Simulation summary

* hcp Cd: SCAN lattice parameter a 2.935 Å, lattice parameter c 5.751 Å [lab value: a = 2.979, c = 5.618 Å (distorted hcp, 299 K)]
* rock-salt VN: PBE+D3 lattice parameter a 4.078 Å [lab value: a = 4.14 Å (cF8)]
* cubic PbF2: PBE+D3 lattice parameter a 5.963 Å [lab value: a = 5.93 Å (CaF2 type (C1), phase stable above 200 C)]
* Ba2B6O9(OH)4 (P21): vdW-DF-cx lattice parameter a 6.805 Å, b-axis length 8.716 Å, lattice parameter c 8.419 Å, lattice angle β 100.77 °
* A15 Nb3Pb (Pm-3n, No. 223): OFR2 lattice parameter a 5.329 Å [lab value: a = 5.27 Å (diffraction)]
* HoAu2 (I4/mmm, No. 139): r²SCAN+D3 lattice parameter a 3.674 Å, lattice parameter c 8.921 Å [lab value: a = 3.676, c = 8.934 Å (CaC2 type)]
* LiInS2 (Pna21, No. 33): MS2 lattice parameter a 6.915 Å, b-axis length 8.058 Å, lattice parameter c 6.511 Å [lab value: a = 6.874, b = 8.033, c = 6.462 Å (orthorhombic wurtzite-type (beta-NaFeO2 type), Pna21 setting, X-ray diffraction, on the paper's own axes)]
* ZnSeO3 (Pbca): r2SCAN meta-GGA lattice parameter a 6.222 Å, b-axis length 11.983 Å, lattice parameter c 7.246 Å [lab value: a = 6.225, b = 11.976, c = 7.188 Å (diffraction, on the paper's own axes)]
* CaB4O7 (P21/c, No. 14): r2SCAN meta-GGA lattice parameter a 7.813 Å, b-axis length 9.883 Å, lattice parameter c 14.396 Å
* La4Cu6MnS10 (P-1): AM05 lattice parameter a 6.502 Å, b-axis length 7.218 Å, lattice parameter c 8.711 Å, α 83.27 °, lattice angle β 74.11 °, lattice angle γ 89.76 °
* SmBiW2O9 (Pnma, No. 62): B3LYP lattice parameter a 32.879 Å, b-axis length 5.742 Å, lattice parameter c 4.044 Å [lab value: a = 32.38, b = 5.664, c = 3.996 Å (293 K, diffraction, on the paper's own axes)]
* Sr2CdGe2OS6 (P-421m): revPBE lattice parameter a 9.861 Å, lattice parameter c 6.364 Å [lab value: a = 9.592 Å (tetragonal)]
* half-Heusler MnIrSn: BLYP lattice parameter a 6.247 Å [lab value: a = 6.182 Å (diffraction)]
* paraelectric CsH2PO4: B3LYP lattice parameter a 4.978 Å, b-axis length 6.496 Å, lattice parameter c 8.144 Å, lattice angle β 109.01 ° [lab value: a = 7.912, b = 6.383, c = 4.882 Å (295 K, on the paper's own axes)]
* Zn2In2S5 (R3m, No. 160): GGA-PBE lattice parameter a 3.919 Å, lattice parameter c 46.352 Å [lab value: a = 3.85, c = 46.27 Å (diffraction)]
* Ba2YGaTe5 (Cmc21, No. 36): r²SCAN+D4 lattice parameter a 4.472 Å, b-axis length 20.263 Å, lattice parameter c 14.198 Å [lab value: a = 4.441, b = 20.035, c = 14.053 Å (153 K, diffraction, on the paper's own axes)]
* Cd4As2I3 (Pa-3, No. 205): MS2 lattice parameter a 13.038 Å [lab value: a = 12.993 Å (single crystal, X-ray diffraction)]
* B33 ZrNi (Cmcm): HSEsol lattice parameter a 3.198 Å, b-axis length 9.975 Å, lattice parameter c 4.018 Å [lab value: a = 3.268, c = 4.101 Å (on the paper's own axes)]
* CrCl3 (C2/m, No. 12): r²SCANh lattice parameter a 6.008 Å, b-axis length 10.402 Å, lattice parameter c 6.329 Å, lattice angle β 107.74 ° [lab value: a = 5.958, b = 10.333, c = 6.11 Å (powder X-ray diffraction with Si standard, on the paper's own axes)]
* Ga4SnSe7 (Pc, No. 7): DFT-LDA lattice parameter a 7.482 Å, b-axis length 6.563 Å, lattice parameter c 12.854 Å, lattice angle β 107.30 ° [lab value: a = 7.577, b = 6.666, c = 13.023 Å (293 K, X-ray diffraction, on the paper's own axes)]
* MgIn2S4 (Imma, No. 74): LAK lattice parameter a 7.714 Å, b-axis length 7.629 Å, lattice parameter c 10.811 Å
* orthorhombic Al2W3O12: r²SCAN+rVV10 lattice parameter a 12.472 Å, b-axis length 9.040 Å, lattice parameter c 9.106 Å
* monoclinic B2S3 (P21/c): MS2 lattice parameter a 4.264 Å, b-axis length 10.860 Å, lattice parameter c 19.240 Å, lattice angle β 95.48 °
* pyrite-type OsS2 (Pa-3): vdW-DF-cx lattice parameter a 5.625 Å [lab value: a = 5.62 Å (erlichmanite, approximate value)]
* 3R-ZrCl2 (R3m): BEEF-vdW lattice parameter a 3.425 Å, lattice parameter c 20.404 Å [lab value: a = 3.382, c = 19.38 Å (diffraction)]
* Tl4Ta2S11 (P-1, No. 2): vdW-DF-cx lattice parameter a 7.673 Å, b-axis length 8.806 Å, lattice parameter c 13.177 Å, α 73.22 °, lattice angle β 88.60 °, lattice angle γ 85.91 °
* Mn3B4 (Immm, No. 71): BLYP lattice parameter a 2.972 Å, b-axis length 3.053 Å, lattice parameter c 12.737 Å [lab value: a = 2.96, b = 3.032, c = 12.86 Å (diffraction, on the paper's own axes)]
* hcp Gd: r2SCAN meta-GGA lattice parameter a 3.641 Å, lattice parameter c 5.915 Å [lab value: a = 3.64, c = 5.78 Å (hcp, 298 K)]
* CdI2-type MgI2 (P-3m1): r²SCAN0 lattice parameter a 4.171 Å, lattice parameter c 7.170 Å [lab value: a = 4.15, c = 6.89 Å (CdI2 type (C6))]
* VCl3 (R-3, No. 148): r²SCANh lattice parameter a 6.117 Å, lattice parameter c 18.173 Å [lab value: a = 6.02, c = 17.38 Å (DO5)]
* Na2Ga2GeS6 (Fdd2, No. 43): r2SCAN meta-GGA lattice parameter a 12.597 Å, b-axis length 22.696 Å, lattice parameter c 7.337 Å [lab value: a = 12.405, b = 22.73, c = 7.274 Å (293 K, diffraction, on the paper's own axes)]
* sulvanite Cu3NbSe4 (P-43m): revTPSS lattice parameter a 5.612 Å [lab value: a = 5.655 Å (powder XRD)]